Task: estimate the r2SCAN meta-GGA result for Ba2AgSb (space group Fm-3m).
Answer: E_f -0.86 eV/atom

Q: What does r2SCAN+rVV10 give for Li3ScBr6 (space group C2)?
A: The net magnetization is 0.00 μB/atom.

Task: estimate the r2SCAN meta-GGA result for ScBe2 (space group Fd-3m).
Answer: net magnetization 0.00 μB/atom

Task: estimate the r2SCAN meta-GGA result for Cu2PO4 (space group C2/c).
Answer: net magnetization 0.00 μB/atom

Q: What does r2SCAN, of the electrons alone give for BeGeF4 (space group P21/m)?
A: The refractive index n is 1.555 and the refractive index anisotropy (Δn) is 0.062.

Task: estimate the r2SCAN meta-GGA result for magnesium hydroxyfluoride (space group Pnma).
Answer: mass density 2.79 g cm⁻³, ΔE vs. competing phases -5 meV/atom and cohesion energy 4.56 eV/atom
Experimentally, Mg(OH)F (phase not stated) has a density of 2.743 g/cm³ (X-ray density, X-ray cell volume).

Q: What does HSE06 hybrid DFT give for CsRb2As (space group P63mc)?
A: The calculated direct band gap is 0.69 eV.

Task: estimate the r2SCAN meta-GGA result for Co2Mn3O8 (space group R3m).
Answer: cell volume per atom 10.2 Å3/atom
When Co2Mn3O8 (Pmn21) is measured, the volume is 10.16 Å³/atom (diffraction).